Simulation summary

Calculations on beta-ZrSi in Cmcm with r²SCAN yield a bulk modulus of 150 GPa.

With the Bethe-Salpeter equation (on r2SCAN's bands), we obtain for TlF in Fm-3m a binding energy of the lowest singlet exciton by the Bethe-Salpeter equation of 0.228 eV, a height of the first bright exciton above the lowest singlet of 0.000 meV and a total oscillator strength of the first bright exciton of 2.12 per nm³.

With r2SCAN+rVV10, we obtain for Li2TlBi2 intermetallic in #107 a theoretical band gap of 0.0 eV.

With r²SCAN, we obtain for ZrPd2 intermetallic in #139 a density of 9.80 g/cm³, an energy above competing phases of 12 meV/atom, a cohesive energy of 5.42 eV/atom and a states at Fermi level of 0.58 per eV per atom.

Calculations on La5Cu4P4O4Cl2 in I4/mmm with PBEsol, Reuss's bound at 300 K yield a Reuss bulk modulus at 300 K by PBEsol of 82.4 GPa.

With PBEsol, harmonic, we obtain for ZrAu4 intermetallic in #87 (element: Au) a root-mean-square displacement of Au along one axis at 298 K by PBEsol of 0.081 Å.

Experimentally, Bi2O2Se (I4/mmm) has a formation enthalpy of -437.7 kJ/mol (298 K, temperature dependence of measured decomposition pressure). With r²SCAN, we obtain for Bi2O2Se in I4/mmm a formation energy of -1.0 eV/atom.

With r²SCAN, we obtain for Cu3Au-type Mn3Rh a volume of 14 Å³/atom.